PET-OMAD-S (machine-learned potential) predicts that tetragonal intermetallic ZrSn2Ga in #139 has a volume of 20.8 Å3/atom.
r²SCAN predicts that monoclinic calcium zinc oxide (Ca3ZnO4) in #6 has a volume of 15.2 Å3/atom.
In the lab, AgGaTe2 (I-42d) shows a volume of 29.51 Å³/atom (diffraction). r²SCAN gives monoclinic silver gallium telluride in #5 a volume of 30.7 Å3/atom.
PBEsol predicts that cubic intermetallic CrIr3 in #221 has a volume of 13.5 Å3/atom.
PBEsol predicts that monoclinic RbPBr6 in #12 (+1.5% (001) biaxial strain) has a volume of 34.3 Å3/atom.
SOGGA predicts that cubic intermetallic LaYCuZn in #216 has a volume of 22.5 Å3/atom.
r²SCAN predicts that orthorhombic Hf2VSi2Ge in #65 has a volume of 16.2 Å3/atom.
PBEsol gives monoclinic Mg2Si2PSb3 in #5 a volume of 27.2 Å3/atom.
PBEsol gives rhombohedral intermetallic V4Mo3 in #166 a volume of 13.9 Å3/atom.
In experiments on unstrained AlAs (F-43m), the volume is 22.67 Å³/atom (diffraction). r²SCAN gives wurtzite aluminum arsenide (+1.2% axial strain in the [0001] direction) a volume of 23.0 Å3/atom.
PET-OMat-S (machine-learned potential) gives orthorhombic Ga3PAsSb in #21 a volume of 24.7 Å3/atom.
PBEsol gives cubic intermetallic MgZrIrAl in #216 a volume of 16.3 Å3/atom.